Simulation summary

crystal & space group & system & functional & volume [Å³/atom] & lab value \\
\hline
GdOsB$_{4}$ & Pbam, orthorhombic & - & PBE+U & 10.4 & - \\
β-quartz SiO$_{2}$ & - & under biaxial strain of -3% in the (10$\bar{1}$0) plane & BKS (force field) & 13.4 & unstrained SiO2 (P6222): volume = 13.23 Å³/atom (diffraction) \\
KInClBr & P4mm, tetragonal & - & MACE-MPA-0 (machine-learned potential) & 30.9 & - \\
ZrVGe$_{4}$ & F222, orthorhombic & - & SevenNet-0 (machine-learned potential) & 16.6 & - \\
Cd$_{2}$Zn$_{3}$SeTe$_{4}$ & R3m, rhombohedral & - & PET-MAD-S 1.6+D3(BJ) (machine-learned potential) & 29.3 & - \\
YScInN$_{3}$ & Imm2, orthorhombic & - & MACE-MPA-0+D3(BJ) (machine-learned potential) & 12.8 & - \\
TiBiFe2O6 & R3, #146 & at p = 6 GPa & PET-OMat-S (machine-learned potential) & 11.7 & - \\
Cr$_{6}$RuRhN$_{2}$ & P4/mmm, tetragonal & - & PBE & 11.0 & - \\
CaSrSn$_{2}$O$_{6}$ & P4/mmm, tetragonal & - & PBEsol & 13.2 & - \\
Zr4HfN5 & R-3m & - & SevenNet-l3i5 (machine-learned potential) & 12.2 & - \\
diamond-cubic Si & Fd-3m & at 1.5 GPa & Tersoff (force field) & 19.7 & Si (Fd-3m) at ambient pressure: volume = 20.02 Å³/atom (diffraction) \\
CoRu$_{3}$GeSi$_{3}$ & Pm, monoclinic & - & LDA & 13.0 & - \\
Ba$_{2}$ScNbO$_{6}$ & P4/mmm, tetragonal & - & PBEsol & 13.8 & - \\
Li$_{2}$Ca$_{4}$HgCd & R$\bar{3}$m, rhombohedral & - & PBEsol & 27.3 & - \\
HfTa$_{2}$NbO$_{8}$ & Imm2, orthorhombic & - & PBE & 12.2 & - \\
YPt$_{2}$Si$_{2}$ & P4/nmm, tetragonal & - & PBEsol & 16.9 & - \\
Ru$_{2}$B$_{3}$ & P6$_{3}$/mmc, hexagonal & under biaxial strain of -1% in the (0001) plane & PBEsol & 9.1 & unstrained Ru2B3 (P63/mmc): volume = 9.36 Å³/atom (diffraction) \\
ScInO$_{3}$ & R32, rhombohedral & under uniaxial strain of -0.8% in the [11$\bar{2}$0] direction & PBEsol & 12.2 & - \\
KBiHf$_{2}$O$_{6}$ & Pmm2, orthorhombic & under uniaxial strain of -1.5% in the [100] direction & PET-OMat-S (machine-learned potential) & 14.2 & - \\
VCr$_{3}$Si$_{4}$ & R3, rhombohedral & - & PET-OMat-S (machine-learned potential) & 12.4 & - \\
Sn$_{4}$Se$_{5}$S$_{3}$ & Cm, monoclinic & under biaxial strain of +1% in the (010) plane & PET-MAD-S 1.6 (machine-learned potential) & 26.1 & - \\
SrCdRuO$_{4}$ & I4mm, tetragonal & - & MACE-MPA-0 (machine-learned potential) & 13.6 & - \\
Ni$_{3}$Sb & P6$_{3}$/mmc, hexagonal & - & r2SCAN & 12.6 & Ni3Sb (Pmmn): volume = 13.02 Å³/atom (diffraction) \\
Ti2RhGa & Pmmm & - & PET-OMat-S (machine-learned potential) & 15.3 & - \\